How well do first-principles methods describe Ag3B5O9 (P212121)?

Volume: calculated: r2SCAN 10.27 Å³/atom; HSE06 10.57 Å³/atom | experiment: 10.33 Å³/atom (293 K, diffraction)